Simulation summary

1. VN (space group P63/mmc), +0.5% biaxial strain in the (0001) plane: PBE average volume per atom 8.7 Å^3/atom; vs experiment: unstrained VN (Fm-3m): volume 8.79 Å³/atom (diffraction)
2. HfV2H4 (space group I41/a), (001) in-plane biaxial strain of -0.5%: r²SCAN average volume per atom 8.0 Å^3/atom